{"compound": "HfZrSe4", "system": "sheet, +1.6% biaxial strain in its plane", "method": "DFT (PBE)", "electron affinity (EA) [eV]": 5.03}
{"compound": "HfWS₂Te₂", "space_group": "P6̄m2, no. 187", "method": "PET-OMAD-S (machine-learned potential)", "remark": "doubtful: it includes the strain energy of another functional's geometry", "formation enthalpy [eV atom⁻¹]": -0.63}
{"compound": "sodium nickel oxide Na₂NiO₂", "space_group": "Immm, no. 71", "system": "ε_[100] = +3%, uniaxial", "method": "DFT (PBEsol)", "lowest optical phonon frequency at Γ (imaginary shown as negative) [cm^-1]": 141.9}
{"compound": "VAsBr", "system": "freestanding sheet", "method": "DFT-LDA", "DOS within ~0.2 eV of EF [states/eV per atom]": 0.971, "electron spin polarization in an energy window around EF [%]": 89.98, "largest single-site spin moment (m_max) [Bohr magnetons]": 0.864}
{"compound": "Pb₂SSe", "space_group": "P4/mmm, no. 123", "method": "r2SCAN meta-GGA", "calculated minimum direct energy gap [eV]": 0.625, "expt.": "PbS0.5Se0.5 (alloy, Fm-3m): band gap 0.33 eV (300 K)"}
{"compound": "yttrium aluminum gallium nitride YAlGa₆N₈", "space_group": "C2/m, no. 12", "method": "PBE0+D3(BJ)", "calculated minimum direct energy gap [eV]": 2.299}
{"compound": "CuNiAlF6", "space_group": "P321", "method": "PBE+U", "atomic volume [Å³/atom]": 11.5}
{"compound": "V4ZnC3", "space_group": "P63/mmc", "method": "TPSS", "remark": "doubtful: it includes the strain energy of another functional's geometry", "formation enthalpy [eV atom⁻¹]": -0.52}
{"compound": "GeSiO₄", "space_group": "Cmmm, no. 65", "method": "DFT (PBEsol)", "lowest optical phonon frequency at Γ (imaginary shown as negative) [cm^-1]": 181.5, "mean electronic dielectric constant ε∞": 3.886}
{"compound": "MoSSe", "system": "sheet, +1% biaxial strain in its plane", "method": "SevenNet-0 (machine-learned potential)", "lowest optical phonon frequency at Γ (imaginary shown as negative) [cm^-1]": 149.4}
{"compound": "lutetium scandium nitride LuSc₂N₃", "space_group": "Immm, no. 71", "system": "ε_[001] = +0.8%, uniaxial", "method": "WC", "atomic volume [Å³/atom]": 11.9}
{"compound": "Ge₂Sb₂STe₄", "space_group": "Cm, no. 8", "method": "SCAN", "remark": "doubtful: it includes the strain energy of another functional's geometry", "formation enthalpy [eV atom⁻¹]": -0.04}